formula & symmetry & case & method & remark & result & measured \\
\hline
SnSb2Te4 & R-3m, #166 & neutral Te_Sn, 28-atom supercell & r2SCAN+rVV10 & - & average outward displacement of the defect's nearest neighbors 0.056 angstrom; maximum host-atom displacement 0.158 angstrom & - \\
Pb2SSe & P3m1, #156 & (11-20)-oriented surface, film thickness 8.4 Å & LDA & doubtful: it includes the strain energy of another functional's geometry & surface formation energy 0.43 J m⁻² & - \\
YCI & C2/m, #12 & - & r2SCAN+D3(BJ) & - & average interlayer distance d 10.47 angstrom & - \\
Co (cobalt metal) & Fm-3m, #225 & - & RPBE & - & N(E) within ~0.2 eV of E_F 1.117 states/eV per atom; average Fermi velocity 3.927 10⁵ m/s; spin polarization near the Fermi level -75.40 %; maximum atom-resolved spin moment 1.632 μ_B & Co (cubic close-packed (fcc), nanocrystalline, Fm-3m): ordered moment = 1.8 μB (film, 21.6 nm, for Co, 300 K, SQUID magnetometry) \\
PtPdSi & F-43m, #216 & neutral Si_i, pure-element reservoirs, 24-atom supercell & PET-OMat-S (machine-learned potential) & - & defect formation energy 1.54 eV & - \\
Fe2Co & Fmmm, #69 & - & GGA-PBEsol & - & net magnetic moment μ 2.23 Bohr magnetons per atom & - \\
HfWN2 & P-3m1, #164 & (10-10)-oriented surface, film thickness 7.6 Å & SevenNet-0 (machine-learned potential) & - & surface formation energy 0.39 J m⁻² & - \\
zinc-blende hafnium(IV) carbide & - & neutral V_Hf, 32-atom host supercell, Hf-rich regime & vdW-DF-cx & doubtful: it includes the strain energy of another functional's geometry & defect formation energy 8.41 eV & - \\
MgCd3Se2Te2 & Pm, #6 & - & GGA-PBE & - & theoretical widest gap in the density of states around E_F 0.562 eV; theoretical electronic gap between occupied and empty levels 0.562 eV & - \\
Ti4CN & I-4m2, #119 & (1 0 0)-oriented surface, film thickness 8.3 Å & LDA & - & work function 3.62 eV & - \\
CdZnTe2 & R3m & - & bond-order (force field) & - & mean atomic volume 30.7 Å3/atom & - \\
TiVO4 & P-421m, #113 & Nb_V, 1-in-4 replacement & GGA-PBEsol & - & N(E) within ~0.4 eV of E_F 0.356 states/eV per atom; spin polarization near the Fermi level 84.11 %; total spin magnetic moment of the cell 3.998 μ_B; maximum atom-resolved spin moment 1.215 μ_B & - \\